{"formula": "YMnSi", "sg": "P4/nmm, tetragonal", "case": "(100) facet, film thickness 3.9 Å", "xc": "PBEsol", "magnetic moment per atom [Bohr magnetons per atom]": 0.59}
{"formula": "CrTe", "case": "(10-10) slab, approximately 10 Å thick, with S on the outermost Te sites", "xc": "PBEsol", "magnetic moment per atom [Bohr magnetons per atom]": 1.91}
{"formula": "rhombohedral CrCl3", "sg": "R-3, rhombohedral", "case": "two-dimensional crystal, 2-layer slab", "xc": "r2SCAN+rVV10", "magnetic moment per atom [Bohr magnetons per atom]": 0.75}
{"formula": "NiPt", "sg": "R-3m", "xc": "PBEsol", "magnetic moment per atom [Bohr magnetons per atom]": 0.49, "lab value": "Ni0.5Pt0.5 (alloy, Fm-3m): saturation moment per atom 0.22 μB (average moment per atom)"}
{"formula": "CuFeCl4", "sg": "C2/m, monoclinic", "case": "two-dimensional crystal, 2-layer slab", "xc": "LDA", "magnetic moment per atom [Bohr magnetons per atom]": 0.81}
{"formula": "α-Sr2CrO4", "case": "(001) facet, film thickness 12.7 Å", "xc": "PBEsol", "magnetic moment per atom [Bohr magnetons per atom]": 0.28}
{"formula": "scacchite (MnCl2)", "case": "two-dimensional crystal, 1-layer", "xc": "LDA (VWN)+U", "remark": "not the ground state", "magnetic moment per atom [Bohr magnetons per atom]": 1.67}
{"formula": "Pr", "sg": "Fm-3m, cubic", "case": "(111) facet, film thickness 5.2 Å", "xc": "PBEsol", "magnetic moment per atom [Bohr magnetons per atom]": 2.56}
{"formula": "full-Heusler FeCo2In", "case": "(110) facet, film thickness 8.3 Å", "xc": "PBEsol", "magnetic moment per atom [Bohr magnetons per atom]": 1.29}
{"formula": "Nb3Co8", "sg": "C2/m, monoclinic", "xc": "PBEsol", "magnetic moment per atom [Bohr magnetons per atom]": 0.52}
{"formula": "Co3Cu", "sg": "Pm-3m, cubic", "case": "(111) facet, film thickness 8.2 Å", "xc": "PW91", "magnetic moment per atom [Bohr magnetons per atom]": 1.31}
{"formula": "CrTiHfN3", "sg": "I4mm, tetragonal", "case": "(110) facet, film thickness 8.6 Å", "xc": "LDA", "magnetic moment per atom [Bohr magnetons per atom]": 0.43}
{"formula": "TiVO4", "sg": "Cm, monoclinic", "xc": "revPBE+U", "magnetic moment per atom [Bohr magnetons per atom]": 0.17}
{"formula": "TiCrCN", "sg": "R3m, rhombohedral", "xc": "PBEsol", "remark": "not the ground state", "magnetic moment per atom [Bohr magnetons per atom]": 0.37}
{"formula": "NiP2O6", "sg": "P-31m, trigonal", "xc": "PBEsol", "remark": "not the ground state", "magnetic moment per atom [Bohr magnetons per atom]": 0.22}
{"formula": "MgMn6Al2GaAs3", "sg": "P-6m2", "xc": "LAK", "magnetic moment per atom [Bohr magnetons per atom]": 1.14}
{"formula": "Mg2Cr2P2BrCl", "sg": "Cmm2", "xc": "r²SCAN", "magnetic moment per atom [Bohr magnetons per atom]": 1.00}
{"formula": "La2MnGa6", "case": "(111) slab, thickness ≈ 10 Å, indices referred to the ordered cell, Cd substituted for the outermost Ga", "xc": "PBEsol", "magnetic moment per atom [Bohr magnetons per atom]": 0.32}
{"formula": "Li2MnCoAs2", "sg": "P-4m2", "case": "(001) surface, 6.2 Å film", "xc": "PBEsol", "remark": "doubtful", "magnetic moment per atom [Bohr magnetons per atom]": 0.24}
{"formula": "BaCo2As2", "sg": "I4/mmm", "xc": "PBEsol", "magnetic moment per atom [Bohr magnetons per atom]": 0.01}
{"formula": "Co2Ir2C", "sg": "P4/mmm, tetragonal", "xc": "PW91", "magnetic moment per atom [Bohr magnetons per atom]": 0.81}
{"formula": "RuCo2", "sg": "P-3m1, trigonal", "case": "(0001) facet, film thickness 12.2 Å", "xc": "PBE", "remark": "not the ground state", "magnetic moment per atom [Bohr magnetons per atom]": 1.01}
{"formula": "MnBi", "case": "(10-10) film, about 11 Å thick, with As for the outermost Bi", "xc": "PBEsol", "magnetic moment per atom [Bohr magnetons per atom]": 1.80}
{"formula": "NiO", "case": "(001) film, about 8 Å thick, with Mg for the outermost Ni", "xc": "WC", "magnetic moment per atom [Bohr magnetons per atom]": 0.46}